Computed values

Br3 Cl3 Cu2 K2 (Cm) by LDA → D(E) averaged from about 0.2 eV below to about 0.2 eV above E_F 0.535 states/eV per atom
La1 Mn2 Si2 (I4/mmm), -3% biaxial strain parallel to (001) by GGA-PBEsol → net spin moment 0.64 Bohr magnetons per atom; vs experiment: La1 Mn2 Si2 (I4/mmm): net moment 0.688 μB/atom (give or take 0.08, the ferromagnetic component of a canted order, at 3 K, by neutron diffraction, on a powder)
Al6 Ru3 Ti1 (Amm2), pressurized to 10 GPa by r²SCAN → computed E_g 0.00 eV
B2 C3 Cu6 O3 (Pmm2) by MACE-MPA-0 (machine-learned potential) → volume per atom 10.6 Å³ per atom
Pt1 Rh2 Ru3 (P3m1), -2% biaxial strain parallel to (0001) by LDA → lattice constant a 2.635 angstrom, c lattice constant 13.11 angstrom, density 14.82 g cm⁻³, mean nearest-neighbor separation 2.602 angstrom, shortest Ru–neighbor distance in the first coordination shell 2.565 angstrom, longest center-to-vertex distance in the Ru coordination polyhedron 2.740 angstrom
NbW3CrN5 (P3m1), -1% biaxial strain in the (0001) plane by GGA-PBE (remark: doubtful) → maximum atom-resolved spin moment 0.629 μB
Fe1 Ru1 (R3̄m) by vdW-DF2 (remark: not the ground state) → net spin moment 1.06 Bohr magnetons per atom
Pb1 Se2 Sn1 Te1 (R3m) by LDA → D(E) averaged from about 0.2 eV below to about 0.2 eV above E_F 0.410 states/eV per atom
SnZnO2 (P4mm) by rev-vdW-DF2 → volume per atom 17.3 Å³ per atom
SiO2 (P6222) by RPBE (remark: doubtful: it includes the strain energy of another functional's geometry) → energy difference ΔE with respect to the C2221 phase 15.14 meV per atom
α-zirconium nitride bromide by PBE+D3(BJ) → G_H 28.33 GPa, E_VRH 68.80 GPa, Poisson's ratio from the Hill-averaged bulk and shear moduli 0.214
Ba3 N1 P1 (Pm3̄m) by MACE-MPA-0 (machine-learned potential) → lowest ω_opt(Γ) (< 0 if imaginary) -60.06 cm-1
Pb2MnSb6O18 (R3m) by r²SCAN → net spin moment 0.18 Bohr magnetons per atom
Co1 Pt1 Si2 (P4/mmm) by PET-OMat-S (machine-learned potential) (remark: doubtful: it relaxed to a cell whose proportions differ from the given one's by over 8%) → volume per atom 12.7 Å³ per atom
As1 Cu1 Ti1 (P6₃/mmc) by r²SCAN → computed E_g 0.00 eV
MgLa2TiO6 (P21/c), at 9 GPa by vdW-DF2 → hole effective mass (harmonic mean over directions) 1.191 m_e
Ge1 N8 Si5 (Pm), -1.6% biaxial strain parallel to (010) by SevenNet-0+D3(BJ) (machine-learned potential) → strain energy E_s 8.759 meV per atom, mean biaxial stress (tension positive) -8.297 GPa
AlAg (R-3m), on the lattice of AlCu by GGA-PBE → lowest ω_opt(Γ) (< 0 if imaginary) 184.9 cm-1
O6 Sc1 Sr2 V1 (P4/mmm) by PET-OMat-S (machine-learned potential) → lowest ω_opt(Γ) (< 0 if imaginary) -374.3 cm-1
Co3 Fe3 Ni4 (P4mm), -1% uniaxial strain parallel to [001] by GGA-PBE → volume per atom 11.1 Å³ per atom
YScAlN3 (Imm2) by GGA-PBE (remark: doubtful) → conduction-band effective mass 0.30 m_e
θ-tantalum nitride by GGA-PBEsol → D(E) averaged from about 0.2 eV below to about 0.2 eV above E_F 0.037 states/eV per atom
Mn1 O6 Pb2 Ti1 (P4/mmm), +2% biaxial strain parallel to (001) by GGA-PBE → D(E) averaged from about 0.2 eV below to about 0.2 eV above E_F 0.195 states/eV per atom, spin polarization near E_F 90.34 %, maximum atom-resolved spin moment 2.785 μB, strain energy E_s 7.766 meV per atom, mean biaxial stress (tension positive) 5.146 GPa
monoclinic hafnium oxide (P2₁/c) by PBE0@PBE → computed E_g 6.62 eV; vs experiment: band gap 5.8 eV (monoclinic)